HSE06 hybrid DFT gives ScCrO$_{3}$ in Pnma a computed bandgap of 4.34 eV.
HSE06 hybrid DFT gives GdMoO5 in P21/c a computed bandgap of 3.76 eV.
HSE06 hybrid DFT predicts that YZnAsO in P4/nmm has a computed bandgap of 1.81 eV. Experiment gives YZnAsO (P4/nmm) a band gap of 1.9 eV (optical).
DD-r2SCANH with spin-orbit coupling predicts that Na$_{2}$WO$_{4}$ in Fd$\bar{3}$m has a computed bandgap of 8.88 eV.
DD-r2SCANH with spin-orbit coupling predicts that corundum-type In$_{2}$O$_{3}$ in R$\bar{3}$c has a computed bandgap of 3.62 eV. In experiments on In2O3 (R-3c), the optical gap is 3.7 eV (corundum (α)).
optB86b-vdW predicts that InAsSe in Pnma has a computed bandgap of 0.60 eV.
DD-r2SCANH with spin-orbit coupling predicts that In$_{3}$AsS$_{6}$ in P$\bar{1}$ has a computed bandgap of 1.55 eV.
HSE06 hybrid DFT gives stillwellite-type BaBAsO$_{5}$ a computed bandgap of 5.87 eV.
r2SCAN meta-GGA predicts that brannerite-type CuV$_{2}$O$_{6}$ in C2/m has a computed bandgap of 1.22 eV.
HSE06 hybrid DFT gives BiAs2S4 in P1 a computed bandgap of 1.84 eV.
HSE06 hybrid DFT predicts that MnSnF$_{6}$ in R$\bar{3}$ has a computed bandgap of 3.97 eV.
HSE06 hybrid DFT gives VMo2O6 in P42/mnm a computed bandgap of 0.32 eV.